DFT results

Crystal; Space group; System; Method; Remark; Result; experiment
monoclinic IrNi₂Cu₂Al₅ intermetallic; Cm; -; DFT-PBE; -; electronic density of states near the Fermi level (within about 0.2 eV) 0.366 states/eV per atom; -
rhombohedral aluminum gallium magnesium oxide (AlGaMgO₄); R3m; (112̄0) biaxial strain, ε = -1.2%; PET-MAD-S 1.6 (machine-learned potential); -; "E_strain 2.322 meV atom⁻¹; half-trace of the in-plane stress tensor (compression negative) -2.977 GPa"; -
tetragonal MoO₂; -; -; DFT-PBE; -; "cell parameter a 4.668 Å; cell parameter along the c axis 3.196 Å; mass per unit volume 6.100 g/cm^3; average distance from each atom to its closest neighbor 2.012 Å; minimum first-shell distance around Mo 2.012 Å; longest Mo–neighbour distance in the first coordination sphere 2.053 Å"; "a = 4.847, c = 2.814 Å (diffraction); MoO2 (P21/c): density = 6.47 g/cm³ (given as specific gravity)"
rhombohedral Ge₂Bi₂Te₅; R3m; uniaxial ε_[11̄00] = -1.5%, ε⊥ = 0; rev-vdW-DF2; -; "E_strain 1.604 meV atom⁻¹; uniaxial stress (+ tensile, − compressive) -1.022 GPa"; -
MnFeNi6; P4/mmm; -; DFT (LDA); -; formation energy from the elements -0.04 eV/atom; -
SrAl2NbO6; R32; -; SevenNet-0 (machine-learned potential); without LO-TO splitting; highest Γ-point phonon frequency 805 cm-1; -
BaNaP6; Cm; -; DFT-r2SCAN; -; "cell parameter a 9.476 Å; b lattice parameter 7.076 Å; cell parameter along the c axis 6.067 Å; mass per unit volume 3.081 g/cm^3; average distance from each atom to its closest neighbor 2.407 Å; β (conventional cell) 113.5 degrees"; -
rhombohedral europium rhodium germanide (EuRh₃Ge₇); R3̄c; -; PBE+U; -; "cell parameter a 7.986 Å; cell parameter along the c axis 21.01 Å"; a = 7.892, c = 20.718 Å (single crystal, single-crystal X-ray diffraction)